Simulation summary

TaSe2H in R3m, rhombohedral (constrained to the TaS2H lattice) was studied in HSE06+D3, where its mean distance to the nearest neighbour equals 2.248 Å and its mean distance from the Se site to its 6 nearest neighbours equals 2.592 Å.

Y2Ru2Zn in Immm, orthorhombic (under +2.4% shear between [010] and [100]) was studied in GGA-PBEsol (remark: without LO-TO splitting), where its highest zone-center phonon frequency equals 223 cm-1.

BaAu3Ag2 in P6/mmm was studied in MACE-MPA-0 (machine-learned potential), where its bulk modulus equals 63 GPa.

Ga3In2As4Sb in Imm2 was studied in optB88-vdW, where its calculated band gap equals 0.00 eV.

Nb2WMo in Pmmm, orthorhombic was studied in DFT-LDA, where its lowest optical phonon at the zone centre (negative if imaginary) equals 160.7 cm⁻¹.

ScRh3B2 in P6/mmm, hexagonal (under +4.5% shear between [0001] and [1-100]) was studied in r²SCAN (remark: without LO-TO splitting), where its highest zone-center phonon frequency equals 659 cm-1.

Within PET-OMat-S (machine-learned potential), WRu2Ga in P4/mmm (remark: without LO-TO splitting) is found to have a highest zone-center phonon frequency of 218 cm-1.

Within TM, Mg3MoP4 in Pmn2_1, orthorhombic (ε_[100] = -0.5%, uniaxial) is found to have a calculated band gap of 0.84 eV.

magnesium boron nitride (Mg3BN3) in P6_3/m, hexagonal was studied in WC, where its volume equals 10.3 Å³/atom. When Mg3BN3 (P63/mmc) is measured, the volume is 12.46 Å³/atom (diffraction).

Within rev-vdW-DF2, Ba2AsPS6 in R3, rhombohedral is found to have a calculated smallest direct gap of 1.474 eV.

infinite-layer SrCuO2 (under +2.25% shear between [110] and [001]) was studied in GGA-PBEsol (remark: without LO-TO splitting), where its highest zone-center phonon frequency equals 518 cm-1. Experimentally, unstrained SrCuO2 (Cmcm) has a highest zone-centre phonon of 580 cm⁻¹ (single crystal, polarized far-infrared reflectivity fit).

Within HSE, InGa2P2Sb in Imm2, orthorhombic (ε_[010] = -0.75%, uniaxial) is found to have a lattice constant a of 4.093 Å, a lattice constant b of 4.099 Å, a lattice constant c of 17.63 Å, a density of 4.917 g/cm³, a mean distance to the nearest neighbour of 2.471 Å and a shortest distance from Ga to its first shell of neighbours of 2.418 Å.

Within r²SCAN+rVV10, SrBrI in C2/m, monoclinic is found to have a lowest optical phonon at the zone centre (negative if imaginary) of 24.66 cm⁻¹.

cubic perovskite strontium metasilicate (ε_[110] = -0.8%, uniaxial) was studied in r²SCAN, where its lowest optical phonon at the zone centre (negative if imaginary) equals 255.6 cm⁻¹, its mean lattice thermal conductivity at 300 K equals 17.60 W/(m K) and its mean lattice thermal conductivity at 300 K with a single isotope of each element equals 17.71 W/(m K).

B3P2N in P3m1, trigonal was studied in MVS, where its mean electron effective mass equals 0.49 m_e.

AlPSe4 in I-4, tetragonal was studied in MN12-SX, where its calculated band gap equals 2.45 eV.

Within r²SCAN+D3(BJ), β-tungsten disilicide (under biaxial strain of +1% in the (10-10) plane) is found to have an energy relative to the unstrained cell of 4.592 meV/atom and a mean in-plane stress, positive in tension of 5.491 GPa.

MgZn3Se4 in P3m1, trigonal was studied in MS1, where its volume equals 23.9 Å³/atom.

Ba2LaNbO6 in I4/m, tetragonal (ε_[100] = -1.6%, uniaxial) was studied in GGA-PBEsol, where its volume equals 15.7 Å³/atom. As measured, unstrained Ba2LaNbO6 (C2/m) has a volume of 15.61 Å³/atom (300 K, diffraction).

W5Al in P4/mmm was studied in GGA-PBEsol (remark: without LO-TO splitting), where its highest zone-center phonon frequency equals 314 cm-1.

W3N2 in R-3m, rhombohedral was studied in HSE, where its volume equals 11.2 Å³/atom.

Within GGA-PBEsol, L12 VNi3 in Pm-3m, cubic is found to have a density of states within about 0.4 eV of the Fermi level of 1.177 states/eV per atom, a spin polarisation near the Fermi level of 52.65 %, a highest zone-centre vibration of the computed cell of 277.5 cm⁻¹ and a largest spin moment on one atom of 0.848 μB.

CdZn4O5 in R3m, rhombohedral (under biaxial strain of +2% in the (0001) plane) was studied in GGA-PBEsol (remark: without LO-TO splitting), where its highest zone-center phonon frequency equals 549 cm-1.

CuIn3P2S2 in P-4m2, tetragonal was studied in HSE12s, where its calculated band gap equals 1.31 eV.

AuCu5In2 in I4/mmm, tetragonal was studied in r²SCAN, where its density equals 10.54 g/cm³, its mean distance to the nearest neighbour equals 2.714 Å, its lattice constant a equals 5.652 Å, its lattice constant c equals 7.344 Å and its mean distance from the In site to its 12 nearest neighbours equals 2.751 Å.

Within HSE, BaAu2In in R-3m, rhombohedral is found to have a formation energy of -0.58 eV/atom.

yttrium bromide (YBr3) in R-3, rhombohedral was studied in HSE06+D3(BJ), where its formation energy equals -2.33 eV/atom. As measured, YBr3 (R-3) has a formation enthalpy of -845.6 kJ/mol (298 K, solution calorimetry in 4 N HX).

Within r²SCAN, zinc-blende ZnSe in F-43m, cubic ([110] axis strained by +4.5%, remaining dimensions unchanged) is found to have an energy relative to the unstrained cell of 14.80 meV/atom and a uniaxial stress, positive in tension of 4.630 GPa.

Within HSE, β-cristobalite silica in I-42d, tetragonal (+4.5% biaxial strain parallel to (110), zero out-of-plane strain) (remark: without LO-TO splitting) is found to have a highest zone-center phonon frequency of 1173 cm-1. Experiment gives unstrained SiO2 (rutile (stishovite), P42/mnm) a highest zone-centre phonon of 967 cm⁻¹ (Raman scattering).

ZnHg3TeSe3 in Cm was studied in r²SCAN, where its lowest optical phonon at the zone centre (negative if imaginary) equals 18.17 cm⁻¹.

Within GGA-PBEsol, Rb3KS2 in P-4m2, tetragonal is found to have a bulk modulus of 18 GPa.

Within GGA-PBEsol, PtGe in P3m1 is found to have a density of states within about 0.2 eV of the Fermi level of 0.533 states/eV per atom.